According to PBE, Ba3Tm2W2O12 (P-4m2) (remark: 4f levels left out) has a computed Eg of 2.52 eV.
At the r2SCAN+rVV10 level, CsSnI3 (R-3c) shows a computed Eg of 0.60 eV.
At the rev-vdW-DF2 level, C2N4S2 (C2/m) shows a computed Eg of 1.83 eV.
At the r2SCAN+rVV10 level, Ag3CuF6 (P-1) shows a computed Eg of 0.58 eV.
At the GW (G0W0@r2SCAN) level, K3As7 (R3) (start: r²SCAN) shows a computed Eg of 2.69 eV.
According to r²SCAN, RbMo3Se3 (P6_3/m) has a computed Eg of 0.00 eV.
According to r2SCAN+U, CrB3O6 (P6_3/m) has a computed Eg of 3.79 eV.
According to HSE06, perite PbBiO2Cl has a computed Eg of 3.08 eV. Experimentally, it has an optical gap of 2.45 eV (at an unstated temperature, by diffuse reflectance, on a powder).
According to DD-r2SCANH with spin-orbit coupling, Rb2NaGaAs2 (Pccm) has a computed Eg of 1.77 eV.
According to GW (G0W0@HSE06), KNaO (P4/nmm) (start: HSE06) has a computed Eg of 5.26 eV.
At the HSE06 level, RbY2CuS4 (Cmcm) shows a computed Eg of 1.93 eV.
At the PBE level, CsWF7 (R3m) shows a computed Eg of 4.37 eV.
According to PBE, LaNi2Pt3 (P6/mmm) has a computed Eg of 0.00 eV.
At the HSE06 level, BaCaZr2O6 (R3) shows a computed Eg of 5.42 eV.
At the r2SCANh level, Li2SiF6 (P312) shows a computed Eg of 10.70 eV.
According to r²SCAN, Dy2RhHg (Fm-3m) (remark: 4f levels left out) has a computed Eg of 0.00 eV.
At the HSE06 level, AuP (Imma) shows a computed Eg of 1.14 eV.
According to r²SCAN, NaCoF4 (P21/c) has a computed Eg of 1.37 eV.
According to r2SCAN+rVV10, CsTaTe3 (P6_3/mmc) has a computed Eg of 0.00 eV.
According to HSE06, Tl2PbZrSe4 (C2/c) has a computed Eg of 1.07 eV.
According to LDA, Cu2MgO4 (C2/c) has a computed Eg of 0.24 eV.
At the r2SCANh level, Ba2CaWO6 (C2/m) shows a computed Eg of 4.18 eV. In the lab, Ba2CaWO6 (I4/m) shows a band gap of 3.6 eV (powder, diffuse reflectance).
At the PBE0 level, KBrF6 (R-3) shows a computed Eg of 6.32 eV.
At the r2SCAN+U level, Rb3LiFeMoO8 (P3m1) shows a computed Eg of 2.19 eV.
According to HSE06, RbMn3CrO8 (Cm) has a computed Eg of 1.95 eV.
At the PBE level, LaRhP (I-4m2) shows a computed Eg of 0.00 eV. In experiments on LaRhP (I41md), the band gap is 0 eV (a metal, no gap).
According to PBE, Rb3La2H6 (P-3m1) has a computed Eg of 0.00 eV.
At the r2SCAN+rVV10 level, RbBeB3O6 (R3) shows a computed Eg of 6.03 eV.
At the HSE06 level, BaBiTeS2 (P21/c) shows a computed Eg of 0.00 eV.
According to HSE06, YSI (Pmmn) has a computed Eg of 3.53 eV.
According to r²SCAN, Ac2InSe4I (Pbam) has a computed Eg of 0.62 eV.
At the DD-r2SCANH with spin-orbit coupling level, CdSnSBr2 (Cmcm) shows a computed Eg of 3.49 eV. In experiments on CdSnSBr2 (orthorhombic), the band gap is 2.72 eV.